DFT results

Crystal & Space group & System & Method & Remark & Result & experiment \\
\hline
CuAu-ordered InGaSb2 & P-4m2, No. 115 & - & PET-OMAD-S (machine-learned potential) & - & formation energy per atom -0.1 eV per atom & - \\
D022 TaAl3 & - & - & DFT (PBEsol) & - & cell volume per atom 16 Å³ per atom & volume = 15.75 Å³/atom (293 K, diffraction) \\
zincblende CdTe & - & (110) plane strained biaxially by -1.5%, remaining dimensions unchanged & PBEsol+D3 & - & electron band mass 0.06 m0 & unstrained CdTe (F-43m): electron mass = 0.11 m_e (density-of-states) \\
GaAlNP & Pmm2, No. 25 & - & DFT (PBEsol) & doubtful & density of electronic states g(E) within roughly 0.2 eV on either side of the Fermi level 0.049 states/eV per atom & - \\
O3-NaRhO2 & - & -4.5% (0001) biaxial strain & MS2 & doubtful & harmonic average of the effective mass of holes over crystal directions 2.585 m0 & - \\
zincblende CdS & F-43m, No. 216 & - & revPBE+D3(BJ) & - & formation energy per atom -0.7 eV per atom & formation enthalpy = -147.6 kJ/mol (powder, 298 K, oxide melt drop solution calorimetry) \\
SrGaGeH & P3m1, No. 156 & - & DFT (PBEsol) & - & cell volume per atom 19 Å³ per atom & - \\
NbMoN2 & Imm2 & - & DFT (PBE) & - & density of electronic states g(E) within roughly 0.2 eV on either side of the Fermi level 0.376 states/eV per atom; Fermi-surface average of v_F 4.742 10⁵ m/s & - \\